Calculated properties

Formula  Space group  System  Method  Remark  Result  experiment
CaAg₂Te₂  P3̄m1  -  LDA  -  lowest Γ-point phonon frequency excluding acoustic modes (imaginary reported as negative) 46.47 1/cm  -
Ti₃NbSi₈  Cm  -  MACE-MPA-0 (machine-learned potential)  -  formation energy -0.5 eV per atom  -
Ba2TiGeO6  Fm-3m  -  LDA  doubtful  reciprocal of the direction-averaged inverse hole effective mass 1.077 m_e  -
InFeVBr6  P312  -  SevenNet-l3i5 (machine-learned potential)  not the ground state  B_0 19 GPa  -
ZrCu2In  Fm-3m  at 2 GPa  LDA  -  mean density of states in a window of roughly ±0.2 eV centred on E_F 0.314 states/eV per atom; Fermi-surface average of v_F 7.126 10⁵ m/s  -
In3Ga3Sb2P4  Cm  +0.8% biaxial strain in the (001) plane  PBEsol  -  lowest Γ-point phonon frequency excluding acoustic modes (imaginary reported as negative) 30.94 1/cm  -
InAlP₂  I4̄2d  +3% biaxial strain in the (001) plane  PBEsol  -  lowest Γ-point phonon frequency excluding acoustic modes (imaginary reported as negative) 81.84 1/cm  -
K₃Cd₂Cl₇  I4/mmm  -  PBEsol  -  average electronic part of the relative permittivity 3.026; mean long-wavelength refractive index 1.740; birefringence Δn (n_e − n_o) -0.026  -
MgAg₂SiSe₄  I4̄2m  -  PBEsol  -  electron band mass 0.11 m_e  -
Ti₃NbRu₄  Pmmm  -  PBEsol  -  lowest Γ-point phonon frequency excluding acoustic modes (imaginary reported as negative) 113.3 1/cm; electron-phonon coupling parameter 0.296; electronic MFP λ_e (T = 300 K) 15.76 nm  -
barium disilicide (BaSi₂)  P4₃32  +2.4% biaxial strain in the (001) plane  SOGGA  -  V/N 25 Å3/atom  unstrained BaSi2 (P-3m1): volume 25.20 Å³/atom (diffraction)
Sc₃HfZr₂Ni₆  C2/m  -  r²SCAN  doubtful: the cells may differ in a second way, such as a distortion that only some of them made, so their differences needn't come from the stated change  avg. NN distance r_NN 2.670 Å  -
Na₃CuCl₄  I4̄2m  -  PBEsol  -  electron band mass 0.42 m_e  -
SrLaRu  Cmcm  -  MACE-MPA-0 (machine-learned potential)  -  lowest Γ-point phonon frequency excluding acoustic modes (imaginary reported as negative) 16.94 1/cm  -
MgCd₃S₃Se  P3m1  -  PBEsol  -  V/N 25 Å3/atom  -
K₂AcSbS₄  P2/m  -  r²SCAN  doubtful  reciprocal of the direction-averaged inverse hole effective mass 1.137 m_e  -